| Compound | Symmetry | Case | Method | Result | experimental value |
|---|---|---|---|---|---|
| CuAu-ordered CuInS2 | - | Cd-on-In substitution, 1/8 substitution | r²SCAN+rVV10 | energy of substitution 0.38 eV | - |
| A15 V3Au | - | Al-on-Au substitution, 1/8 substitution | PBEsol | energy of substitution -0.78 eV | - |
| HfNiSi2 | P4/nmm | Pt substituting for Ni, 1 in 8 | PBEsol | DOS within ~0.4 eV of E_F 0.579 states/eV per atom | - |
| HfSe3 | - | S substituting for Se (3-fold site) in a sheet, 1 in 48 | r²SCAN+D3(BJ)-ATM | electron affinity χ 4.78 eV | - |
| lead indium gallium oxide (PbInGaO4) | Imma, #74 | - | PBEsol | formation energy from the elements -1.56 eV atom⁻¹ | - |
| Nb-Zn-Al compound Nb2ZnAl3 | P6_3/mmc, #194 | (10-10) facet, 4.4 Å thick film | r²SCAN+SOC | calculated electronic band gap 0.00 eV | - |
| Ta-W-Mo compound Ta5WMo6 | Immm, #71 | - | r2SCAN | DOS within ~0.4 eV of E_F 0.597 states/eV per atom | - |
| CsGeO6I | P312, #149 | neutral F at an interstitial site, periodic cell with 27 atoms | r²SCAN+D3(BJ)-ATM | M_tot per cell 1 Bohr magnetons; max. atomic spin moment m_s 0.607 Bohr magnetons | - |
| Pu3Al | P4mm | - | PBEsol | a-axis lattice constant 4.561 Å; c lattice constant 3.757 Å | - |
| Sc-Au-Ag compound ScAu8Ag2 | C2/m, #12 | - | r2SCAN | formation energy from the elements -0.29 eV atom⁻¹ | - |
| 2H-NbS2 | P63/mmc | - | r²SCAN+D3(BJ) | a-axis lattice constant 3.332 Å; c lattice constant 11.95 Å | a = 3.33, c = 11.95 Å (X-ray diffraction) |
| Ru2In3Pb | Fmmm | - | PBEsol | polycrystalline transverse sound velocity 2.361 km s⁻¹; Debye temperature Θ_D from the average sound velocity 282.8 K | - |